Computed values

Q: What does PBE give for Na3As-type trilithium phosphide (ε_biax = +1.5% in the (11-20) plane, all other strains zero)?
A: The electron effective mass is 0.31 mₑ.

Task: estimate the LDA result for ScGaN2 (R-3m) (at 4 GPa).
Answer: electron effective mass 0.49 mₑ

Task: estimate the optB88-vdW result for cubic Li3AgCl4 (Pm-3m).
Answer: electron effective mass 0.33 mₑ

Task: estimate the r2SCAN result for RbO3Cl (R3m).
Answer: electron effective mass 1.16 mₑ

Task: estimate the r2SCAN result for wurtzite zinc monosulfide (P6_3mc) (uniaxial strain ∥ [0001]: -1%).
Answer: electron effective mass 0.20 mₑ
In the lab, unstrained ZnS (P63mc) shows an electron mass of 0.28 m_e (experimental value quoted from Madelung's 1992 compilation).

Q: What does r2SCAN give for trigonal ordered AlP0.5As0.5 (P3m1)?
A: The electron effective mass is 0.32 mₑ.

Task: estimate the PBEsol result for tetragonal lead(II) titanate (P4mm) (under an applied pressure of 8 GPa) (remark: doubtful).
Answer: electron effective mass 0.67 mₑ

Q: What does PBE+D3(BJ) give for 3C-carborundum (uniaxial strain ∥ [110]: -2%)?
A: The electron effective mass is 0.28 mₑ.
In experiments on unstrained SiC (zincblende, F-43m), the electron mass is 0.31 m_e.

Task: estimate the LAK result for tetragonal Al3PSb2 (I-4m2) (+3.38% shear deformation between [001] and [100]).
Answer: electron effective mass 0.27 mₑ

Task: estimate the r2SCAN result for NaN3 (R-3m).
Answer: electron effective mass 1.49 mₑ

Q: What does PBE give for calcite-type scandium orthoborate?
A: The electron effective mass is 1.55 mₑ.

Q: What does PBEsol give for LiAsCl6 (R-3) (remark: doubtful)?
A: The electron effective mass is 0.86 mₑ.